formula & space group & method & remark & energy of formation [eV/atom] & expt. \\
\hline
MgHg$_3$S$_2$Se$_2$ & Fmm2 & PET-OMat-S (machine-learned potential) & - & -0.4 & - \\
Y4AgAuZn2 & Pmm2 & r2SCAN+rVV10 & doubtful: it includes the strain energy of another functional's geometry & -0.5 & - \\
KAuCl4 & C2/c & WC & doubtful: it includes the strain energy of another functional's geometry & -0.9 & KAuCl4 (P21/c): formation enthalpy -609 kJ/mol, or -1.052 eV/atom (isoperibol solution calorimetry) \\
Ti3Ru5 & Cmmm & BEEF-vdW & doubtful: it includes the strain energy of another functional's geometry & -0.4 & - \\
lithium calcium ruthenium oxide (LiCa$_2$RuO$_6$) & I4/m & N12 & - & -1.8 & - \\
rubidium manganese bromide (Rb$_2$MnBr$_4$) & I4/mmm & DFT-PBEsol & not the ground state & -1.4 & - \\
Ir4ZnGa3 & R-3m & DFT-PBEsol & - & -0.4 & - \\
WPSe$_5$ & C2/c & DFT (r2SCAN) & - & -0.1 & - \\